First-principles data

CdInAlO4 (space group #160), (0001) in-plane biaxial strain of +0.75%
functional: PBEsol
remark: doubtful
harmonic mean of the directional hole effective masses: 2.724 mₑ

BiTiO3 (space group #221), under 4 GPa pressure
functional: r2SCAN
lattice parameter a: 3.917 angstrom
crystal density: 8.424 g/cc
average nearest-neighbor distance: 2.121 angstrom
d_min(Bi–first shell): 2.770 angstrom
maximum distance from Bi to its first-shell neighbors: 2.770 angstrom
change in cell volume: -1.959 %

CsMgF3 (space group #221), +3% uniaxial strain parallel to [111]
functional: HSEsol
computed minimum vertical band gap: 8.752 eV

ZnGeO3 (space group #8), same cell size and shape as ZnSnO3
functional: PBE
average nearest-neighbor distance: 1.897 angstrom
mean distance between the Ge site and its first-shell neighbors: 2.009 angstrom

SiC (space group #156)
functional: PBEsol
V/N: 10.3 Å3/atom
measured: SiC (R3m): volume = 10.33 Å³/atom (diffraction)

CoVSe4 (space group #65)
functional: AM05
electronic density of states near the Fermi level (within about 0.2 eV): 0.837 states/eV per atom

In3PSb2 (space group #119)
functional: PBE
c44: 27.56 GPa
νH: 0.281
empirically predicted hardness HV: 3.284 GPa
isotropic aggregate VP: 3.704 km/s
polycrystalline transverse sound velocity: 2.045 km/s
Debye temperature (elastic): 211.6 K

WRuO4 (space group P-6m2)
functional: r2SCAN+D3(BJ)-ATM
computed E_gap: 0.00 eV

MgZnO2 (space group #74)
functional: PBE
remark: doubtful: it includes the strain energy of another functional's geometry
formation energy per atom: -1.90 eV atom⁻¹

Ca3MnO4 (space group #12)
functional: rigid-ion Morse (force field)
V/N: 13.0 Å3/atom

LiAg2FeF6 (space group #14)
functional: PBE+U
formation energy per atom: -2.20 eV atom⁻¹

GeSiO4 (space group P21), -0.75% biaxial strain in the (001) plane
functional: PET-OMat-S+D3(BJ) (machine-learned potential)
V/N: 14.0 Å3/atom

MoHfP2 (space group #164), +1.2% uniaxial strain parallel to [11-20]
functional: PBE
V/N: 16.2 Å3/atom

InGa5Te6 (space group #8)
functional: PBE+D3(BJ)
remark: doubtful: the gap is so narrow that the bands may be crossed or inverted
computed E_gap: 0.10 eV

Mg2SnSiN4 (space group #82), +1.6% uniaxial strain parallel to [001]
functional: r2SCAN
remark: without LO-TO splitting
top zone-centre optical mode: 784 cm^-1

K2Ag2SeTe (space group #99), (001) in-plane biaxial strain of +1%
functional: HSE06
computed E_gap: 1.27 eV

B27 TiSi, +3% uniaxial strain parallel to [010]
functional: MACE-MPA-0 (machine-learned potential)
elastic strain energy: 7.369 meV per atom
σ_uniaxial (tensile > 0): 5.292 GPa

AgCl (space group #186)
functional: PBE+U
computed minimum vertical band gap: 1.201 eV
measured: AgCl (phase not stated): smallest direct gap = 5.46 eV (4.2 K, exciton peak plus binding energy, optical absorption)

TiSiC2 (space group P3m1), on the lattice of ZrSiC2
functional: r2SCAN
computed E_gap: 0.82 eV

Pb2CdSe3 (space group #164)
functional: PW91
V/N: 27.5 Å3/atom

GeSi2O6 (space group #5), ε = +2.4% along [001], all other strain components zero
functional: LDA
electron effective mass m*: 0.53 mₑ

Pb4Te3Se (space group #221), ε = +2% along [110], all other strain components zero
functional: LDA
elastic strain energy: 3.327 meV per atom
σ_uniaxial (tensile > 0): 1.712 GPa

Pt2Ni2SiGe3 (space group #6)
functional: PBEsol
formation energy per atom: -0.50 eV atom⁻¹

SrCaHf2O6 (space group #123), same cell size and shape as SrPbHf2O6
functional: PBE
remark: without LO-TO splitting
top zone-centre optical mode: 776 cm^-1

HfZrCl8 (space group #3)
functional: r2SCAN+D3(BJ)
lattice parameter a: 6.195 angstrom
unit cell dimension b: 7.331 angstrom
c-axis lattice parameter: 6.300 angstrom
crystal density: 3.396 g/cc
average nearest-neighbor distance: 2.380 angstrom
conventional unit cell angle β: 109.0 °

HgZnNCl (space group #156)
functional: PET-OMat-S+D3(BJ) (machine-learned potential)
V/N: 21.0 Å3/atom

LaScAl2O6 (space group #164), +1% (10-10) biaxial strain, out-of-plane dimension fixed
functional: PBE
harmonic mean of the directional hole effective masses: 1.764 mₑ
elastic strain energy: 2.853 meV per atom
mean in-plane stress σ∥ (positive = tensile): 3.665 GPa

LaSb2As3 (space group P-6m2), +1.5% biaxial strain in the (10-10) plane
functional: PBE
V/N: 27.3 Å3/atom

Cu2GaAlSe4 (space group I-4)
functional: PET-OMat-S (machine-learned potential)
V/N: 22.4 Å3/atom

CaSrSn2O6 (space group #123), under 12 GPa pressure
functional: SCAN
electron effective mass m*: 0.27 mₑ

VSnS4 (space group #65), under 0.5 GPa pressure
functional: MS2
electronic density of states near the Fermi level (within about 0.2 eV): 0.251 states/eV per atom
spin polarization P close to the Fermi level: 65.79 %
largest local spin magnetic moment μ_spin: 1.295 μB

CsLiTaNbO6 (space group R3m)
functional: HSE06
computed minimum vertical band gap: 4.176 eV